First-principles data

PET-MAD-S 1.6 (machine-learned potential) gives Fr$_2$K$_3$I$_2$Br$_3$ (space group C2/m) a shear modulus (Hill average) of 4.33 GPa, a Young's modulus (Hill average) of 11.23 GPa, a Poisson's ratio (Hill average) of 0.298, a longitudinal speed of sound in a polycrystal of 2.009 km/s, a transverse speed of sound in a polycrystal of 1.078 km/s and an elastic Debye temperature of 99.21 K. DFT-HSE06 gives V3Mo3Pd2 (space group R32) a formation energy of -0.03 eV/atom. DFT-PBEsol predicts that In$_2$Ga$_2$BNP$_4$ (space group Cm) has an energy of mixing from Ga4BNP4 and In4BNP4 in the Cm structure of 32.54 meV/atom. DSH gives zinc-blende AlAs (space group F-43m) (+2% biaxial strain in the (111) plane, other dimensions held) a calculated smallest direct gap of 2.613 eV. When unstrained AlAs (F-43m) is measured, the smallest direct gap is 3.0 eV (approximate). DFT-r2SCAN gives MoAl (space group P6$_3$/mmc) a calculated band gap of 0.00 eV. DFT-r2SCAN predicts that Ga$_5$PAs$_4$ (space group I-4m2) (-1.6% biaxial strain in the (001) plane) has a calculated smallest direct gap of 1.288 eV. Experiment gives unstrained Ga5PAs4 (alloy, F-43m) a band gap of 1.62 eV (300 K). optPBE-vdW predicts that MoNiGa (space group I4mm) has a formation energy of -0.12 eV/atom. DFT-PBEsol gives Cu$_2$CrGaO$_4$ (space group C2/m) a lattice constant a of 5.066 Å, a lattice constant b of 2.968 Å, a lattice constant c of 11.41 Å, a density of 6.055 g/cm³, a mean distance to the nearest neighbour of 1.868 Å and a β of the conventional cell of 90.32 °.